Computed values

| crystal | symmetry | system | theory | remark | result | observed |
|---|---|---|---|---|---|---|
| B2 NiHf | - | - | r2SCAN | - | density 12.55 g/cm³; mean distance to the nearest neighbour 2.731 Å; lattice constant a 3.154 Å; shortest distance from Ni to another atom 2.731 Å | - |
| C₁₀H₁₂P₂O₄ | P1̄ | at p = 1 GPa | r²SCAN+D3(BJ) | - | lattice constant a 5.361 Å; density 1.579 g/cm³; mean distance to the nearest neighbour 1.213 Å; shortest distance from P to its first shell of neighbours 1.410 Å; longest distance from P to its first shell of neighbours 1.413 Å; change in volume -7.369 % | - |
| Ti-Ru-Cu compound Ti₃Ru₂Cu | I4/mmm | ordered I4/mmm structure with 67% unlike-atom pairs | PBEsol | - | volume 14.1 Å³ per atom | - |
| CH6F6N3Bi | R-3m | - | r²SCAN+D4 | - | calculated band gap 1.15 eV | - |
| barium calcium lanthanum nitride Ba₃CaLa₂N₄ | Pm | at p = 1.5 GPa | PBEsol | - | density of states within about 0.2 eV of the Fermi level 0.350 states/eV per atom | - |
| Ti-Nb-Ru-Al compound TiNb₂Ru₄Al | R3̄m | +1% biaxial strain parallel to (0001) | r2SCAN | - | strain normal to the (0001) plane -0.861 % | - |
| La-Co-Al compound LaCoAl₆ | P4/mmm | - | PBEsol | - | elastic constant C33 162.4 GPa; elastic constant C44 55.77 GPa; Poisson's ratio (Hill average) 0.250; longitudinal speed of sound in a polycrystal 6.345 km/s; transverse speed of sound in a polycrystal 3.665 km/s; elastic Debye temperature 460.2 K | - |
| indium aluminum antimonide In₇AlSb₈ | Amm2 | - | HSE06 | - | calculated smallest direct gap 0.509 eV | - |
| Cu1 Ga2 In2 O8 Zn1 | Pm | - | r2SCAN | - | largest spin moment on one atom 0.682 μB | - |
| indium gallium tungsten oxide InGaWO₆ | P3̄1c | - | HSE06 | - | volume 11.4 Å³ per atom | - |
| potassium phosphide KP₆ | Pm3̄m | - | HSE06 | - | calculated band gap 0.00 eV | - |
| platinum fluoride PtF₂ | P4₂/mnm | constrained to the NiF₂ lattice | r2SCAN | doubtful: a missing or small moment may come from starting with too little spin, or none | mean distance to the nearest neighbour 1.911 Å; mean distance from the Pt site to its 6 nearest neighbours 2.008 Å | - |
| magnesium gold tin sulfide MgAu₂SnS₄ | P4̄2m | - | r2SCAN | - | energy of formation -0.48 eV per atom | - |
| C1 K1 N1 | R3m | - | HSE06 | - | lattice constant a 5.438 Å; lattice constant c 7.053 Å; density 1.796 g/cm³; mean distance to the nearest neighbour 1.729 Å | C1 K1 N1 (cubic, Fm-3m): density 1.52 g/cm³ (298 K) |
| Hf1 S3 Se5 Sn3 | P3m1 | - | HSEsol | - | calculated band gap 1.27 eV | - |
| zirconium aluminum carbide Zr₂Al₂C₃ | C2/m | - | r2SCAN | - | density of states within about 0.2 eV of the Fermi level 0.295 states/eV per atom | - |
| Ti-Ni-Al compound TiNi₄Al₃ | I4/mmm | - | PBEsol | - | density of states within about 0.2 eV of the Fermi level 0.430 states/eV per atom | - |
| BaRu2Ga5 | Immm | +1% biaxial strain in the (001) plane | N12 | - | density of states within about 0.2 eV of the Fermi level 0.528 states/eV per atom | - |
| NiO | I4/mmm | spins parallel | HSE06 | - | largest spin moment on one atom 1.736 μB | NiO (rock salt, Fm-3m): ordered moment 1.8 μB (for Ni, approximate) |
| MgZn2Cl6 | C2/m | -2.25% biaxial strain in the (001) plane | vdW-DF-cx | - | mean electron mass 0.45 electron masses | - |
| C4 N5 S3 | P1̄ | at p = 1 GPa | r²SCAN+D3(BJ)-ATM | - | volume 12.9 Å³ per atom | C4 N5 S3 (P-1) at ambient pressure: volume 13.91 Å³/atom (293 K, diffraction) |
| Ir-Rh-Ni-Al compound IrRhNi₄Al₆ | I4mm | - | PET-OMat-S (machine-learned potential) | without LO-TO splitting | top optical phonon 366 cm⁻¹ | - |
| GeSi2 | P-3m1 | +1.2% biaxial strain in the (0001) plane | SevenNet-0 (machine-learned potential) | - | volume 21.8 Å³ per atom | - |
| lead strontium tantalum sulfide Pb₃SrTa₂S₉ | P3̄m1 | - | PBEsol | - | energy of formation -0.75 eV per atom | - |